r2SCAN+rVV10 run on AgInTe2 (space group I-42d) finished: atomic volume = 33 Å³ per atom [observed: volume = 33.02 Å³/atom (diffraction)]
r2SCAN run on ScTaN₂ (space group #194) finished: atomic volume = 11 Å³ per atom
r2SCAN run on sulvanite Cu₃VS₄ (space group #215) finished: r2SCAN electronic dielectric constant = 7.00
r2SCAN+U run on MnFeP₂O₇ (space group #1) finished: magnetization M = 0.0 Bohr magnetons per atom
r2SCAN run on K₃Mn₁₀Ge₂As₅ (space group #99) finished: ΔE_f = -0.5 eV atom⁻¹
r2SCAN+U run on NiMnP₂O₇ (space group #5) finished: maximum on-site magnetic moment = 4.24 μ_B, net magnetization = 0.00 T, energy advantage of parallel spin alignment over the best alternative arrangement = -3 meV per magnetic atom
r2SCAN run on Ni3Be (space group P4/mmm) finished: density ρ = 8.00 g/cm³, energy relative to competing phases = 44 meV/atom, crystal binding energy relative to isolated atoms = 4.63 eV atom⁻¹, DOS at E_F = 1.30 per eV per atom
r2SCAN run on BaLaSbO4 (space group I4mm) finished: magnetization M = 0.0 Bohr magnetons per atom
r2SCAN+rVV10 run on rhombohedral cesium triiodogermanate finished: density ρ = 4.63 g/cm³, energy relative to competing phases = -28 meV/atom, crystal binding energy relative to isolated atoms = 2.77 eV atom⁻¹
r2SCAN run on ordered Rb₀.₅Na₀.₅O (space group #62) finished: magnetization M = 0.0 Bohr magnetons per atom
r2SCAN run on CsKMn3S4 (space group C2/m) finished: atomic volume = 25 Å³ per atom
r2SCAN run on FeRhO₄ (space group #65) finished: density ρ = 6.45 g/cm³, energy relative to competing phases = 34 meV/atom, crystal binding energy relative to isolated atoms = 4.73 eV atom⁻¹, DOS at E_F = 0.44 per eV per atom